Simulation summary

GGA-PBE run on tetragonal AlInSb2 (P4/mmm) finished: theoretical energy band gap = 0.00 eV
PW91 run on PbCO3, (010) film, film thickness ~8 Å finished: theoretical energy band gap = 3.52 eV
GGA-PBE run on orthorhombic GdScO3 (Pnma), (100) slab, film 8.7 angstroms in thickness finished: theoretical energy band gap = 2.86 eV
RPBE run on tetragonal InGaN2 (I-42d), (110) slab, film 6.8 angstroms in thickness finished: theoretical energy band gap = 0.91 eV; vs experimental value: In0.5Ga0.5N (alloy, wurtzite, P63mc): band gap = 1.75 eV (film, 295 K, optical absorption)
LDA run on chalcopyrite CuGaSe2 (I-42d), (110) surface, 7.9 Å film finished: theoretical energy band gap = 1.19 eV; vs experimental value: bulk CuGaSe2 (chalcopyrite, I-42d): band gap = 1.7 eV (298 K)
HSE06@PBE run on MgSiO3 ilmenite, (0001) slab, film 9.1 angstroms in thickness finished: theoretical energy band gap = 5.57 eV; vs experimental value: bulk MgSiO3 (enstatite, Pbca): band gap = 8.8 eV (300 K, normal-incidence specular reflectance)
optB88-vdW run on monoclinic SrCa3O4 (C2/m), (010) slab, film 8.6 angstroms in thickness (remark: doubtful) finished: theoretical energy band gap = 1.67 eV
HSEsol run on monoclinic Cs4PdNiSb4 (C2/m) finished: theoretical energy band gap = 1.18 eV
PW91 run on trigonal Al6SbP2As3 (P31m), (10-10) slab, film 12.0 angstroms in thickness finished: theoretical energy band gap = 1.56 eV
GGA-PBEsol run on paratellurite (TeO2), (001) slab, film 9.3 angstroms in thickness finished: theoretical energy band gap = 2.45 eV; vs experimental value: TeO2 (P41212): optical gap = 3.69 eV (from a Tauc plot for an indirect gap, at room temperature, by diffuse reflectance, on a powder)
LDA run on trigonal InAl2P2As (P3m1), (11-20) slab, film 8.0 angstroms in thickness finished: theoretical energy band gap = 1.26 eV
LDA run on triclinic TiBrCl3 (P1) finished: theoretical energy band gap = 1.92 eV